Formula & Symmetry & System & Functional & Result & expt. \\
\hline
rocksalt NbC & Fm-3m, No. 225 & - & PBE & volume 11.3 Å³ per atom & volume = 11.16 Å³/atom (diffraction) \\
trigonal ordered In0.5Ga0.5P & P3m1, No. 156 & [0001] axis strained uniaxially by +3.6% & PBEsol & calculated band gap 0.40 eV & unstrained In0.5Ga0.5P (phase not stated): band gap = 1.86 eV (lattice-matched to GaAs; varies with ordering) \\
gamma-AlTi & - & biaxially strained by +3% in the (001) plane & EAM (force field) & energy relative to the unstrained cell 14.68 meV/atom; mean in-plane stress, positive in tension 4.296 GPa & - \\
marcasite-type RuAs2 & - & - & PBEsol & volume 16.6 Å³ per atom & volume = 16.61 Å³/atom (diffraction) \\